With PBE+U, we obtain for orthorhombic Gd2P4Pd7 (Pmn21) a formation energy per atom of -0.85 eV atom⁻¹.
Calculations on TaS2 (C2/m) with r²SCAN (remark: doubtful: it includes the strain energy of another functional's geometry) yield a formation energy per atom of -1.19 eV atom⁻¹. Experimentally, TaS2 (P63/mmc) has a formation enthalpy of -354 kJ/mol (powder, Kubaschewski's thermochemical tables).
Calculations on trigonal S2Se6TiW3 (P3m1) with PBE+D3(BJ) yield a formation energy per atom of -0.75 eV atom⁻¹.
With SevenNet-l3i5 (machine-learned potential), we obtain for rhombohedral CdNaO2 (R-3m) a formation energy per atom of -0.98 eV atom⁻¹.
With PBEsol, we obtain for orthorhombic LuO4Ta (Immm) a formation energy per atom of -3.24 eV atom⁻¹.
Calculations on trigonal FeO4RbSn (P31c) with PBE+U yield a formation energy per atom of -1.84 eV atom⁻¹.
Calculations on monoclinic O8PTaY2 (Cm) with MACE-MPA-0 (machine-learned potential) yield a formation energy per atom of -3.01 eV atom⁻¹.
With SevenNet-l3i5+D3(BJ) (machine-learned potential), we obtain for Al4As3Bi (P3m1) a formation energy per atom of -0.24 eV atom⁻¹.
Calculations on hexagonal N2SnZn (P-6m2) with PBE+D3(BJ) yield a formation energy per atom of 0.74 eV atom⁻¹.
Calculations on orthorhombic O6PbSr2Zr (Amm2) with PBE (remark: doubtful: it includes the strain energy of another functional's geometry) yield a formation energy per atom of -2.44 eV atom⁻¹.
Calculations on monoclinic Hf3N4Nb (C2/c) with r²SCAN (remark: doubtful: it includes the strain energy of another functional's geometry) yield a formation energy per atom of -1.79 eV atom⁻¹.
Calculations on orthorhombic Al6MoTi (Cmmm) with r²SCAN yield a formation energy per atom of -0.41 eV atom⁻¹.
With PBE, we obtain for cubic AsGaNi (F-43m) a formation energy per atom of -0.26 eV atom⁻¹.
Calculations on zinc blende Si0.5Ge0.5 with LDA yield a formation energy per atom of 0.02 eV atom⁻¹.
Calculations on tetragonal Au2Cu2InSn (I4mm) with PBE yield a formation energy per atom of -0.08 eV atom⁻¹.
Calculations on rhombohedral InNbO3 (R32) with r²SCAN (remark: doubtful: it includes the strain energy of another functional's geometry) yield a formation energy per atom of -2.11 eV atom⁻¹.